Calculations on BiMoN3 (Cmcm) (-3% biaxial strain in the (001) plane, other dimensions held) with PBEsol yield a min. optical phonon freq. at Γ (imag. as negative) of 24.99 cm-1.

With HSE06, we obtain for CsAgPo (P4/nmm) a min. optical phonon freq. at Γ (imag. as negative) of 22.13 cm-1.

With HSE06, we obtain for TlZnRhI₆ (#149) (on the lattice of TlCdRhI6) (remark: without LO-TO splitting) a top zone-centre optical mode of 203 cm-1.

With CHGNet 0.3.0 (machine-learned potential), we obtain for post-perovskite MgGeO₃ (#63) (+1% biaxial strain in the (100) plane) a strain energy per atom of 1.931 meV atom⁻¹ and an average in-plane stress (tensile positive) of 3.314 GPa.

With LDA, we obtain for ScHfRuCo (#216) a calculated band gap Eg of 0.0 eV.

With r2SCAN, we obtain for ordered ZnS₀.₅Te₀.₅ (#115) (+1.6% uniaxial strain along [001]) a strain energy per atom of 0.916 meV atom⁻¹ and an axial stress under uniaxial loading (tensile positive) of 0.850 GPa.

Calculations on Ti₂Ga (#139) with PBEsol yield an E_f of -0.4 eV per atom. In the lab, Ti2Ga (P63/mmc) shows a formation enthalpy of -117 kJ/mol (give or take 0.015, by high-temperature direct synthesis calorimetry).

Calculations on PH₂F₃ (#63) (at 0.5 GPa) with PBEsol+D3 yield a min. optical phonon freq. at Γ (imag. as negative) of 22.85 cm-1.